Calculations on CrSbF6 (#148) ([1-100], [0001] shear strain component = +1.5%) with OFR2 yield a maximum local spin moment of 2.816 μB.
Calculations on Mn2SrF6 (#162) with LDA+U yield a maximum local spin moment of 4.662 μB.
With BEEF-vdW, we obtain for MnCd4Se2Te3 (#44) (remark: not the ground state) a maximum local spin moment of 4.305 μB.
Calculations on MnScAgCl6 (#149) with revPBE0 yield a maximum local spin moment of 4.648 μB.
With PBEsol0, we obtain for wolframite nickel tungstate (-1% (001) biaxial strain) (remark: not the ground state) a maximum local spin moment of 1.727 μB. Experiment gives NiWO4 (P2/c) an ordered moment of 2.25 μB (for Ni, by neutron diffraction, on a single crystal).
Calculations on PbMnRb2S4 (#121) with r2SCAN+rVV10 (remark: not the ground state) yield a maximum local spin moment of 4.423 μB.
Calculations on CuGeF6 (P-1) (-1% biaxial strain in the (001) plane) with sX-LDA yield a maximum local spin moment of 0.915 μB.
With optB88-vdW, we obtain for MoK2OF5 (#107) a maximum local spin moment of 0.815 μB.
Calculations on Er2Ba2O5 (#12) with HSE06 hybrid DFT yield a maximum local spin moment of 2.961 μB.
Calculations on NiCuGe3O8 (#8) (-0.75% (100) biaxial strain) with DFT (PBEsol) yield a maximum local spin moment of 1.567 μB, a total energy per atom referenced to zero strain of 1.483 meV per atom and a mean in-plane normal stress in the tension-positive convention of -3.090 GPa.
With HISS, we obtain for Al2MnTe4 (#121) ([001], [110] shear strain component = +1.12%) a maximum local spin moment of 4.672 μB, a total energy per atom referenced to zero strain of 0.233 meV per atom and a tangential stress of 0.209 GPa.
Calculations on SnNiF6 (#148) with N12-SX yield a maximum local spin moment of 1.811 μB.
Calculations on chromium silicon telluride (#148) (+2.4% uniaxial strain parallel to [1-100]) with r2SCAN+D3(BJ) yield a maximum local spin moment of 3.332 μB, a total energy per atom referenced to zero strain of 4.376 meV per atom and a uniaxial normal stress (compression negative) of 2.084 GPa. When unstrained CrSiTe3 (rhombohedral van der Waals layered, R-3) is measured, the ordered moment is 2.8 μB (single crystal, for Cr, 2 K, isothermal magnetization).
With mBJ, we obtain for ZnCrF6 (R-3) a maximum local spin moment of 1.601 μB.
With DFT (PBEsol), we obtain for manganese hexafluorotitanate (#148) (using the MnNiF6 cell parameters) a maximum local spin moment of 4.189 μB.
With HSE06 hybrid DFT, we obtain for WMnF6 (#148) a maximum local spin moment of 4.476 μB.
With rVV10, we obtain for MnCd2I5Cl (#8) (-1.5% uniaxial strain parallel to [100]) a maximum local spin moment of 4.381 μB, a total energy per atom referenced to zero strain of 0.828 meV per atom and a uniaxial normal stress (compression negative) of -0.518 GPa.
With HISS, we obtain for Cu3Au-type NiPt3 a maximum local spin moment of 1.349 μB.
With PBEsol+U, we obtain for GaMnInF6 (#149) (-1.5% (0001) biaxial strain) a maximum local spin moment of 4.680 μB.
Calculations on copper(III) fluoride (#12) (-2.4% (001) biaxial strain) with LDA+U yield a maximum local spin moment of 1.083 μB.
Calculations on RuNaF6 (#148) (+0.5% (0001) biaxial strain) with DFT-LDA yield a maximum local spin moment of 2.030 μB.
Calculations on copper molybdate-III with HLE17 (remark: not the ground state) yield a maximum local spin moment of 0.580 μB.
Calculations on V3Ba2O9 (#4) (+2.25% uniaxial deformation along [001], cell otherwise fixed) with HSEsol yield a maximum local spin moment of 0.773 μB.
Calculations on VBaF6 (#166) with r2SCAN meta-GGA yield a maximum local spin moment of 0.840 μB.
With r2SCAN meta-GGA, we obtain for VNbMnO6 (#1) a maximum local spin moment of 4.359 μB.
Calculations on CrBaF6 (#166) (-0.5% (0001) biaxial strain) with r2SCAN+rVV10 yield a maximum local spin moment of 1.779 μB, a total energy per atom referenced to zero strain of 0.302 meV per atom and a mean in-plane normal stress in the tension-positive convention of -0.805 GPa.
Calculations on CrPbF6 (#148) with DFT (PBEsol) (remark: doubtful) yield a maximum local spin moment of 1.717 μB.
Calculations on CrYF6 (#148) (-4.5% (0001) biaxial strain) with DFT (PBEsol) yield a maximum local spin moment of 2.493 μB, a total energy per atom referenced to zero strain of 1.398 meV per atom and a mean in-plane normal stress in the tension-positive convention of -0.381 GPa.
Calculations on VMoTe4 (#187) (-3% uniaxial strain parallel to [1-100]) with r2SCAN+rVV10 yield a maximum local spin moment of 1.223 μB, a total energy per atom referenced to zero strain of 7.588 meV per atom and a uniaxial normal stress (compression negative) of -3.132 GPa.
With r2SCAN+rVV10, we obtain for Fe2SnI6 (#12) a maximum local spin moment of 3.567 μB.
With HISS, we obtain for V3HfS3Se5 (#6) a maximum local spin moment of 1.716 μB.
Calculations on NiFe2Mn (#139) with HSE12s yield a maximum local spin moment of 4.118 μB.